Calculated properties

crystal  symmetry  case  functional  volume per atom [Å^3/atom]  expt.
V2NiH6  #12  -  r2SCAN meta-GGA  6.3  -
La2ScNiPt2C4  #123  -  r2SCAN meta-GGA  16.9  -
Zn3GaN3  #10  -  r2SCAN meta-GGA  11.6  -
NiCoScF7  #9  -  r2SCAN+U+rVV10  11.9  -
FeGa  #62  -  r2SCAN meta-GGA  13.0  FeGa (R-3m): volume 13.33 Å³/atom (diffraction)
Y3N  P3m1  -  r2SCAN meta-GGA  23.8  -
YMn3O5  P3m1  -  r2SCAN meta-GGA  12.7  -
Zr2AuIn2  #25  -  r2SCAN meta-GGA  22.4  -
NiAuTe  P1  -  r2SCAN+rVV10  18.6  -
NiPd5Tl2H2  P4/mmm  -  GGA-PBEsol  12.9  -
ZrTiZn4  F-43m  -  r2SCAN meta-GGA  15.7  -
CaGa5Si3  #11  -  r2SCAN meta-GGA  20.4  -
RuNb2O5  Cmcm  -  r2SCAN meta-GGA  12.2  -
NaTiHg  #129  -  r2SCAN meta-GGA  23.8  -
Nb6C  #11  -  r2SCAN meta-GGA  16.4  -
TiPd3Si3  #11  no spin  r2SCAN meta-GGA  14.9  -
Cr3O8  #12  -  r2SCAN+U+rVV10  12.4  -
SrTaCu2As3  #5  -  r2SCAN meta-GGA  22.7  -
Gd3TiO6  #1  -  r2SCAN+U  13.5  -
Pr2RhPt3  P63/mmc  -  r2SCAN meta-GGA  19.5  -
Si2Se3  #2  -  r2SCAN+rVV10  28.1  -
Cs5Fe3O6  P212121  -  r2SCAN+U  23.1  -
Sr2RhCu2  Immm  -  r2SCAN meta-GGA  22.1  -
Cu2Au2TiO4  P42/n  -  r2SCAN+U  18.1  -